Benchmark for Na3InBi2 (P21/c)

Volume. Calculations give 29.66 Å³/atom with r2SCAN+rVV10. In the lab it is 30.25 Å³/atom (diffraction).